DFT results

AM05 gives Mo (Im-3m) (+1.2% uniaxial strain along [001]) a mean atomic volume of 15.4 A^3/atom. Experiment gives unstrained Mo (Im-3m) a volume of 15.58 Å³/atom (diffraction). HSE12s gives Pt3IrGe4 (C2/m) a mean atomic volume of 16.3 A^3/atom. MACE-MPA-0 (machine-learned potential) gives TaWRuNi5 (Amm2) a mean atomic volume of 12.6 A^3/atom. HSE06+D3 predicts that ScI3 (P63/m) (started as P63/m) has a mean atomic volume of 45.1 A^3/atom.